Computed values

Q: What does PET-OMAD-S+D3(BJ) (machine-learned potential) give for Mg2SiSe4 [#227]?
A: The polycrystalline longitudinal sound velocity is 5.097 km/s, the S-wave velocity of the polycrystalline material is 2.844 km/s and the Θ_D (elastic) is 340.7 K.

Task: estimate the DFT (PBEsol) result for alpha-Sn (+1.5% equibiaxial strain in (001)).
Answer: polycrystalline longitudinal sound velocity 3.478 km/s, S-wave velocity of the polycrystalline material 1.945 km/s and Θ_D (elastic) 196.4 K
As measured, unstrained Sn (I41/amd) has a transverse speed of sound of 1.61 km/s. As measured, unstrained Sn (gray, Fd-3m) has a Debye temperature of 210 K. As measured, unstrained Sn (phase not stated) has a longitudinal speed of sound of 3.32 km/s (plate (bulk) velocity).

Task: estimate the DFT (PBEsol) result for ordered InSb0.25P0.75 [#215].
Answer: polycrystalline longitudinal sound velocity 4.312 km/s, S-wave velocity of the polycrystalline material 2.311 km/s and Θ_D (elastic) 254.4 K

Task: estimate the PET-OMAD-S (machine-learned potential) result for Nb [#229] (P = 8 GPa).
Answer: polycrystalline longitudinal sound velocity 4.783 km/s, S-wave velocity of the polycrystalline material 1.697 km/s and Θ_D (elastic) 224.7 K
Experimentally, Nb (Im-3m) at ambient pressure has a longitudinal speed of sound of 4.92 km/s (polycrystal, 293 K). Experimentally, Nb (bcc, Im-3m) at ambient pressure has a transverse speed of sound of 2.039 km/s (polycrystal, textured, <110> along BD) and a Debye temperature of 276 K (calorimetric).

Task: estimate the DFT (PBEsol) result for C15 LaIr2.
Answer: polycrystalline longitudinal sound velocity 4.340 km/s, S-wave velocity of the polycrystalline material 2.163 km/s and Θ_D (elastic) 272.8 K

Q: What does PET-OMAD-S (machine-learned potential) give for RuSe2 [#205] (P = 3 GPa)?
A: The polycrystalline longitudinal sound velocity is 5.969 km/s, the S-wave velocity of the polycrystalline material is 3.532 km/s and the Θ_D (elastic) is 453.9 K.

Task: estimate the PET-OMAD-S (machine-learned potential) result for HfOS [P213].
Answer: polycrystalline longitudinal sound velocity 5.094 km/s, S-wave velocity of the polycrystalline material 2.606 km/s and Θ_D (elastic) 353.4 K

Task: estimate the DFT (PBEsol) result for pyrite-type OsS2.
Answer: polycrystalline longitudinal sound velocity 6.619 km/s, S-wave velocity of the polycrystalline material 3.938 km/s and Θ_D (elastic) 529.9 K